First-principles data

According to DFT-PBE, layered LiRhO₂ has a volume of 9.7 Å³/atom.

At the DFT-PBEsol level, Be [No. 194] (P = 1.5 GPa) shows a density of states within about 0.2 eV of the Fermi level of 0.059 states/eV per atom, a shear modulus (Hill average) of 161.9 GPa, a Young's modulus (Hill average) of 342.6 GPa, an elastic constant C11 of 327.2 GPa, an elastic constant C12 of 34.61 GPa and an elastic constant C13 of 12.19 GPa. Measurements on Be (P63/mmc) at ambient pressure find a shear modulus of 140 GPa (polycrystal, extruded structural-grade beryllium), a C12 of 26.7 GPa (single crystal, 298 K, adiabatic) and a C13 of 14 GPa (single crystal, 298 K, adiabatic). Measurements on Be (hcp, P63/mmc) at ambient pressure find a Young's modulus of 293 GPa. Measurements on Be (hexagonal, P63/mmc) at ambient pressure find a C11 of 298.7 GPa (single crystal, 150 K).

At the DFT-PBEsol level, ScGe [No. 63] shows a density of states within about 0.2 eV of the Fermi level of 0.501 states/eV per atom, a Drude plasma energy (mean over directions) of 3.912 eV and a resistivity times mean free path, ρλ (mean over directions) of 15.40 10⁻¹⁶ Ω m².

According to rSCAN, sphalerite (ZnS) (P = 7.5 GPa) has a hole mass (harmonic mean over directions) of 0.398 m_e. Experiment gives ZnS (zincblende, F-43m) at ambient pressure a hole mass of 0.59 m_e (300 K).

According to EAM (force field), hcp Pb [No. 194] has an energy relative to the fcc structure of 1.04 meV/atom.

At the PET-OMat-S (machine-learned potential) level, half-Heusler ScNiSb [No. 216] shows a volume of 18.9 Å³/atom.

At the RPBE level, CuAgO [No. 67] (remark: doubtful: it includes the strain energy of another functional's geometry) shows an energy of mixing from Cu2O and Ag2O in the Pn-3m structure of -17.75 meV/atom.

According to DFT-r2SCAN, body-centered cubic Li (initial space group I-43d) has a density of states within about 0.4 eV of the Fermi level of 0.442 states/eV per atom and an energy relative to the bcc structure of 0.51 meV/atom.

According to PET-OMat-S (machine-learned potential), WCu₂Pt [No. 123] has a shear modulus (Hill average) of 36.62 GPa, a Young's modulus (Hill average) of 103.5 GPa, an elastic constant C11 of 269.5 GPa, an elastic constant C12 of 237.2 GPa, an elastic constant C13 of 174.8 GPa and an elastic constant C33 of 187.0 GPa.

According to MACE-MPA-0 (machine-learned potential), TiP-type ZrAs (biaxially strained by +1.2% in the (0001) plane) has a volume of 20.8 Å³/atom. In the lab, unstrained ZrAs (P63/mmc) shows a volume of 20.16 Å³/atom (diffraction).

At the DFT-PBEsol level, cubic K₃Sb (remark: doubtful) shows a hole mass (harmonic mean over directions) of 0.440 m_e.

According to DFT-PBEsol, alpha-Li₂O (P = 9 GPa) (remark: without LO-TO splitting) has a top optical phonon of 592 cm-1. Experimentally, Li2O (antifluorite, Fm-3m) at ambient pressure has a highest zone-centre phonon of 520 cm⁻¹ (powder, Raman spectroscopy).